DFT results

r²SCAN predicts that La6IrGe2 in P-62m has a cell volume per atom of 28.8 Å³/atom. r²SCAN predicts that Np2Rh2In in #127 has a cell volume per atom of 21.4 Å³/atom. r²SCAN gives RhPt12Ga3 in #123 a cell volume per atom of 15.0 Å³/atom. r²SCAN predicts that TiNb5Ir2 in #115 has a cell volume per atom of 16.8 Å³/atom. r²SCAN predicts that hilgardite-3A (Ca2B5O9Cl·H2O) has a cell volume per atom of 10.2 Å³/atom. In experiments on it, the volume is 10.25 Å³/atom (diffraction). r2SCAN+rVV10 predicts that AlCr4Te8 in F-43m has a cell volume per atom of 27.3 Å³/atom. r²SCAN gives cubic Laves phase LaRu2 a cell volume per atom of 18.9 Å³/atom. In the lab, it shows a volume of 19.10 Å³/atom (diffraction). r2SCAN+U gives RbCuPuCl5 in C2/c a cell volume per atom of 31.0 Å³/atom.